Simulation summary

| crystal | space group | system | lab value | functional | remark | result |
|---|---|---|---|---|---|---|
| Bi2WO6 | Pca21 | - | - | r2SCAN+rVV10 | - | net magnetic moment 0.00 μB per atom |
| LiNbO3-type magnesium metastannate | - | (11-20) surface plane, against: InP | - | r2SCAN meta-GGA | - | semilocal ionisation energy 8.29 eV; semilocal electron affinity 5.10 eV |
| Ge2Se3 | P21/c | element: Se | - | r2SCAN+rVV10 | - | energy of a vacancy of Se in a face 1.52 eV |
| Sc3AsS2 | Immm, No. 71 | - | - | r2SCAN meta-GGA | - | elongation of the equilibrium shape 1.02; flatness of the equilibrium shape 1; mean surface energy of the equilibrium shape 0.652 J/m²; formation energy of a 5 nm particle -1.840 eV per atom; sphericity of the equilibrium shape 0.81 |
| ThFeAl4 | Pmma | - | - | r2SCAN meta-GGA | - | root-mean-square Fermi velocity 3.10 10⁵ m/s; plasma frequency along a 1.83 eV; plasma frequency along b 1.44 eV; plasma frequency along c 2.06 eV |
| Sr2Ga2O5 (strontium gallium oxide) | Pbca, No. 61 | interstitial Cd atom | - | the study of a defect (r2SCAN, against HSE06's band edges) | - | defect's formation energy in mid-gap, under the growth that favours it 2.02 eV; interstitial's formation energy in mid-gap, from its element 2.02 eV |
| NaTbSi2O6 | P-1, No. 2 | - | - | r2SCAN+rVV10 | - | formation energy -3.19 eV per atom |
| Cu2InAlTe4 (copper indium aluminum telluride) | I-4, No. 82 | vanadium substitutional on Cu | - | the study of a defect (r2SCAN+rVV10, along one configuration coordinate) | - | width of the defect's emission band at half its height, at 300 K 0.24 eV; defect's Huang-Rhys factor 14.8 |
| Pr3AlN (praseodymium aluminum nitride) | Pm-3m, No. 221 | (210) surface plane | - | r2SCAN meta-GGA | - | work function 2.74 eV |
| Sr2Sb (strontium antimonide) | I4/mmm, No. 139 | - | - | r2SCAN+rVV10 | - | net magnetic moment 0.00 μB per atom |
| K2TiTeS2 | Cmcm | - | - | r2SCAN+rVV10 | - | net magnetic moment 0.00 μB per atom |
| CdIn2GeN4 | Pmn2_1, No. 31 | - | - | G₀W₀@r2SCAN (with r2SCAN's spin-orbit coupling added) | - | theoretical least direct gap by G0W0 with spin-orbit coupling 1.35 eV; theoretical excess of the least direct gap over the band gap by G0W0 with spin-orbit coupling 0.00 eV |
| Rh4Cu | R-3m | - | - | r2SCAN, from the Fermi surface | - | mean plasma frequency 7.35 eV |
| Zr2Zn2Al | I4/mmm | - | - | r2SCAN meta-GGA | - | shear modulus 54 GPa; Young's modulus 138 GPa |
| SrNdAlO4 (strontium neodymium aluminum oxide) | I4mm, No. 107 | - | - | r2SCAN+rVV10 | - | electrons' distance to the next band at their edge 1.87 eV; holes' least distance to the next band, among the states near their edge 0.09 eV; hole mass in the lightest direction 0.92 mₑ; hole mass in the heaviest direction 47.81 mₑ; distance from the holes' edge to the other spin's 0.00 eV; holes' distance to the next band at their edge 0.43 eV |
| calcite-type ferric borate | R-3c, No. 167 | - | bulk modulus = 188 GPa (synchrotron powder XRD in a diamond anvil cell at room temperature) | r2SCAN+U+rVV10 | - | bulk modulus 201 GPa |
| Mg16Ge7Si8CN32 | Cm, No. 8 | - | - | r2SCAN, harmonic | - | lowest optical phonon at Γ (negative if imaginary) by r2SCAN 137 cm⁻¹; highest phonon at Γ without the LO shift by r2SCAN 959 cm⁻¹; lowest phonon among the waves that double the cell (negative if imaginary) by r2SCAN 69 cm⁻¹; most imaginary phonon (negative, or 0 if there is none) by r2SCAN 0 cm⁻¹; top of the phonon spectrum by r2SCAN 995 cm⁻¹; mean phonon frequency by r2SCAN 494 cm⁻¹ |
| intermetallic Mn3Os13 | Amm2, No. 38 | - | - | r2SCAN meta-GGA | - | mean energy of a set of vacancies 2.61 eV |
| ZrCo5Si3 (zirconium cobalt silicide) | P6_3/m, No. 176 | - | - | r2SCAN meta-GGA | the magnetic order is undecided | largest atomic moment 1.55 μB; magnetisation 0.18 T; size of the spin polarisation at Fermi level 2 %; lead of parallel spins over the best other order 1 meV per magnetic atom |
| LaRu2Si2N | I4/mmm, No. 139 | - | - | r2SCAN meta-GGA | - | bulk modulus 183 GPa |
| intermetallic Ti2Sn | P-62m, No. 189 | - | - | r2SCAN meta-GGA | - | bulk modulus 110 GPa |
| Sc3Ni6Zn2 | Im-3m | - | - | r2SCAN+rVV10 | - | elongation of the equilibrium shape 1; flatness of the equilibrium shape 1; mean surface energy of the equilibrium shape 2.008 J/m²; formation energy of a 5 nm particle -0.235 eV per atom; sphericity of the equilibrium shape 0.95 |
| Ba2MgO3 (barium magnesium oxide) | C2/c, No. 15 | - | - | G0W0 with the Bethe-Salpeter equation (from r2SCAN) | - | theoretical optical gap by G0W0 and the Bethe-Salpeter equation 5.13 eV; energy of the lowest direct exciton by G0W0 and the Bethe-Salpeter equation 5.13 eV; theoretical binding energy of the exciton that the optical gap counts 0.64 eV |
| ThIr2Si2 | P4/nmm | - | - | r2SCAN meta-GGA | - | bulk modulus 204 GPa |
| KTe | P63/mmc | - | - | r2SCAN meta-GGA | - | formation energy -1.00 eV per atom |
| intermetallic CaLaNi17 | R3m, No. 160 | - | - | r2SCAN meta-GGA | - | density 8.19 g/cm³; energy above competing phases 20 meV/atom; cohesive energy 4.56 eV/atom; states at Fermi level 0.96 per eV per atom |
| Ti4Mo2Si5 | Ibam | (031) surface | - | r2SCAN meta-GGA | - | work function 4.00 eV |
| Y3Te2S | C2/m, No. 12 | - | - | r2SCAN+rVV10 | - | formation energy -1.79 eV per atom |
| Zr4CuN2 (zirconium copper nitride) | Cmcm, No. 63 | interstitial P atom | - | r2SCAN meta-GGA | with one N atom pushed out of its site, with the framework broken | binding energy of one added P atom -0.43 eV |
| RbPrCdTe3 (rubidium praseodymium cadmium telluride) | Cmcm, No. 63 | - | - | r2SCAN+rVV10 | - | bulk modulus 21 GPa |
| HfTi3N4 (hafnium titanium nitride) | Cmmm, No. 65 | - | - | r2SCAN meta-GGA | - | shear modulus 190 GPa; Young's modulus 467 GPa |
| B2 MnNi | - | (110) surface plane | - | r2SCAN meta-GGA | - | adsorption energy of H by r2SCAN -0.72 eV; adsorption energy of CO by r2SCAN -1.856 eV; adsorption energy of H less that of CO by r2SCAN 1.13 eV |